Calculated properties

[r2SCAN] Sr₃ZrAl₂O₉ [P3̄m1]: N(E) within ~0.4 eV of EF = 0.540 states/eV per atom
[PET-OMat-S (machine-learned potential)] ordered Mg₀.₆Zn₀.₄O [C2/m]: VRH shear modulus G = 90.00 GPa, isotropic Young's modulus in the Voigt–Reuss–Hill (VRH) scheme = 225.5 GPa, Poisson's ratio from the Hill-averaged bulk and shear moduli = 0.253, longitudinal acoustic velocity (polycrystalline average) = 7.549 km/s, S-wave velocity of the polycrystalline material = 4.343 km/s, Debye temperature derived from elastic moduli = 669.4 K
[PBEsol] Y₂Co₂SiGe [Imma]: longitudinal acoustic velocity (polycrystalline average) = 5.343 km/s, S-wave velocity of the polycrystalline material = 3.042 km/s, Debye temperature derived from elastic moduli = 390.2 K
[HSE06] MgLi2SiSe4 [I-42m]: ΔHf = -1.1 eV atom⁻¹
[PET-OMat-S (machine-learned potential)] ZrTa3Nb4 [P4/mmm]: bulk elastic modulus = 156 GPa
[PBEsol+DMFT] CaNb2Pt2 [I4/mmm]: largest long-lived d-shell local moment in the paramagnetic state = 0.222 μ_B, maximum instantaneous local moment of a d shell = 1.788 μ_B, quasiparticle mass enhancement = 1.130
[MS2] ordered Cd₀.₅Hg₀.₅O [P6₃/mmc]: calculated minimum direct band gap = 0.605 eV
[LDA (VWN)] κ-Co3AlC [Pm-3m]: calculated energy gap = 0.0 eV
[r2SCAN] MgCa₂Pt₂ [Immm]: electrical resistivity at 300 K = 10 μΩ·cm
[Stillinger-Weber (force field)] Cd4Hg2STe5 [P3m1] (remark: without LO-TO splitting): maximum zone-center phonon frequency (no LO-TO splitting) = 308 1/cm
[revTPSS] InB2NSb2 [Cm] (remark: doubtful: it includes the strain energy of another functional's geometry): ΔHf = 0.2 eV atom⁻¹
[PBEsol] delafossite ScCuO2 [R-3m], +0.5% biaxial strain in the (11-20) plane: E(ε) − E(0) = 0.659 meV atom⁻¹, average in-plane normal stress (+ tensile, − compressive) = 1.679 GPa
[PBEsol] YB6 [Pm-3m]: volume = 10 Å^3/atom
[r2SCAN] SrZrRh₂ [P4/mmm]: volume = 20 Å^3/atom
[r2SCAN] BaFeRhP₂ [I4̄m2], under uniaxial strain of -0.5% in the [001] direction: N(E) within ~0.2 eV of EF = 0.362 states/eV per atom
[r2SCAN] ordered Cd₀.₂₅Zn₀.₇₅Se [Pmm2]: volume = 24 Å^3/atom
[HSE06] VCu [Pm3̄m], cell parameters taken from VRu: N(E) within ~0.2 eV of EF = 0.395 states/eV per atom, Fermi-surface average of vF = 2.298 10⁵ m/s
[r²SCAN+SOC] diyttrium carbide (Y₂C) [P3̄m1]: volume = 23 Å^3/atom [lab value: Y2C (R-3m): volume = 22.71 Å³/atom (diffraction)]
[r2SCAN] Cu2SnS2Se [Imm2]: density = 5.122 g/cc, ⟨dNN⟩ = 2.345 Å, unit cell dimension a = 3.942 Å, unit-cell parameter b = 11.68 Å, c = 5.478 Å, average of the 4 shortest interatomic distances from the Sn site = 2.520 Å
[SevenNet-0 (machine-learned potential)] ordered Ta₁.₅Nb₀.₅Cr [P4/mmm]: elastic tensor component C44 = 11.20 GPa, Poisson's ratio from the Hill-averaged bulk and shear moduli = 0.457, longitudinal acoustic velocity (polycrystalline average) = 4.298 km/s, S-wave velocity of the polycrystalline material = 1.214 km/s, Debye temperature derived from elastic moduli = 163.0 K
[r2SCAN] Sr₂Zn₄AlGaGe₂ [Amm2]: mean interatomic distance between aluminum and its 5 nearest neighbouring atoms = 2.576 Å
[PBEsol+D3(BJ)] ordered Mg₀.₅Cd₀.₅Se [Pc] (remark: doubtful: it includes the strain energy of another functional's geometry): ΔHf = -0.8 eV atom⁻¹
[PBEsol] Y₄Bi₃Sb [Cmmm]: volume = 30 Å^3/atom
[r2SCAN] LaAuAs [P6₃/mmc] (remark: without LO-TO splitting): maximum zone-center phonon frequency (no LO-TO splitting) = 190 1/cm